orthorhombic CaGe2O5, As_O defect (site 1 of 4), 1 out of 20 by r2SCAN -> lattice constant a 7.514 Å, lattice constant b 8.421 Å, lattice constant c 5.864 Å, mean distance from the doped site to its 2 nearest neighbours 2.302 Å, change in volume per atom 6.229 %
TiNi2Cu (Pmmn) by r2SCAN -> lattice constant a 4.191 Å, lattice constant b 5.136 Å, lattice constant c 4.384 Å, density 8.054 g/cm³, mean distance to the nearest neighbour 2.487 Å, shortest distance between two atoms 2.475 Å [measured: a = 5.067, b = 4.216, c = 4.495 Å (on the paper's own axes)]
Zr8CO3 (C2/m) by r2SCAN -> lattice constant a 10.48 Å, lattice constant b 6.586 Å, lattice constant c 7.737 Å
Mg4PdZn2 (R-3m), Mn substituting for Mg (7-fold site), 1 in 16 by r2SCAN -> lattice constant a 4.523 Å, lattice constant c 21.69 Å, mean distance from the doped site to its 7 nearest neighbours 2.698 Å, change in volume per atom -0.873 %
auricupride (AuCu3), Ge_Au defect, 1 out of 8 by r2SCAN -> lattice constant a 3.728 Å, mean distance from the doped site to its 12 nearest neighbours 2.604 Å, change in volume per atom -0.660 %
Al5AsSb4 (Imm2) by HSE06 -> lattice constant a 4.295 Å, lattice constant b 21.48 Å, lattice constant c 6.061 Å, density 4.139 g/cm³, mean distance to the nearest neighbour 2.590 Å, shortest distance between two atoms 2.481 Å
Mg2Y6C (C2/m) by PBEsol -> lattice constant a 12.04 Å, lattice constant b 6.986 Å, lattice constant c 6.968 Å, density 4.127 g/cm³, mean distance to the nearest neighbour 2.591 Å, β of the conventional cell 125.3 °
TiTaRuCo (Pmmm), Pd substituting for Co, 1 in 8 by r2SCAN -> lattice constant a 3.075 Å, lattice constant b 4.374 Å, lattice constant c 4.389 Å, mean distance from the doped site to its 8 nearest neighbours 2.738 Å, change in volume per atom 0.830 %
TlSe-type TlS, Cd_Tl defect (4-fold site), 1 out of 16 by r2SCAN -> lattice constant a 7.769 Å, lattice constant c 6.892 Å, mean distance from the doped site to its 4 nearest neighbours 2.590 Å, change in volume per atom -2.663 %
langasite-type Ba3Ga3Si2NbO14, H_O defect (site 1 of 3), 2.38% H-doped by r2SCAN -> lattice constant a 8.530 Å, lattice constant c 5.225 Å, mean distance from the doped site to its nearest neighbour 1.517 Å, change in volume per atom 0.316 %
Ba3Mg2As4 (C2/m), Rb_Ba defect (6-fold site), 1 out of 12 by r2SCAN -> lattice constant a 17.34 Å, lattice constant b 4.534 Å, lattice constant c 7.401 Å, mean distance from the doped site to its 6 nearest neighbours 3.397 Å, change in volume per atom 0.255 %
FeCoP4 (P2/m), B_P defect (next to 2 Co, 1 Fe and 1 P), 1 out of 16 by r2SCAN -> lattice constant a 4.900 Å, lattice constant b 2.717 Å, lattice constant c 5.590 Å, mean distance from the doped site to its 4 nearest neighbours 2.182 Å, change in volume per atom -3.219 %
TaS2, nanosheet by r2SCAN -> lattice constant a 3.384 Å, height between the outermost atoms 3.025 Å
PtNiPb2O6 (R3) by r2SCAN (remark: not the ground state) -> lattice constant a 5.567 Å, lattice constant c 13.91 Å
chalcopyrite CdSiAs2 (I-42d), Cl substituting for As, 1 in 16 by HSE06 -> lattice constant a 5.911 Å, lattice constant c 11.17 Å, mean distance from the doped site to its 4 nearest neighbours 2.840 Å, change in volume per atom 1.607 %
Sr3Au2Sn4 (C2/m) by PBEsol -> lattice constant a 11.47 Å, lattice constant b 4.846 Å, lattice constant c 9.322 Å, density 7.511 g/cm³, mean distance to the nearest neighbour 2.932 Å, β of the conventional cell 105.0 °
CaThI6 (C2/m) by r2SCAN+D3(BJ) -> lattice constant a 7.620 Å, lattice constant b 13.01 Å, lattice constant c 7.607 Å, density 4.804 g/cm³, mean distance to the nearest neighbour 3.073 Å, β of the conventional cell 108.6 °
CuGeO3 (C2/m) by HSE06+D3 (remark: not the ground state) -> lattice constant a 11.45 Å, lattice constant b 2.955 Å, lattice constant c 6.998 Å, density 5.263 g/cm³, mean distance to the nearest neighbour 1.793 Å, β of the conventional cell 101.0 ° [measured: CuGeO3 (Pmma): density 5.11 g/cm³]
Pt3NiAl4 (P4/mmm) by r2SCAN -> lattice constant a 5.939 Å, lattice constant c 3.124 Å
Ir2Pt (Cmcm), Ni_Pt defect, 1 out of 12 by r2SCAN -> lattice constant a 3.854 Å, lattice constant b 11.64 Å, lattice constant c 3.864 Å, mean distance from the doped site to its 12 nearest neighbours 2.705 Å, change in volume per atom -0.780 %
HfTi5V2N4 (Pm) by r2SCAN -> lattice constant a 6.879 Å, lattice constant b 3.018 Å, lattice constant c 7.049 Å
FeGa (R-3m), Al substituting for Ga (site 3 of 3), 1 in 13 by PBEsol -> lattice constant a 12.24 Å, lattice constant c 7.569 Å, mean distance from the doped site to its 13 nearest neighbours 2.715 Å, change in volume per atom -0.201 %
KGeH3 (P21/m), In_Ge defect, 1 out of 6 by HSE06 -> lattice constant a 4.853 Å, lattice constant b 5.490 Å, lattice constant c 7.039 Å, mean distance from the doped site to its 3 nearest neighbours 1.798 Å, change in volume per atom 1.916 %
rock-salt YN, F_N defect, 3.7% F-doped by r2SCAN -> lattice constant a 4.894 Å, mean distance from the doped site to its 6 nearest neighbours 2.566 Å, change in volume per atom -0.100 %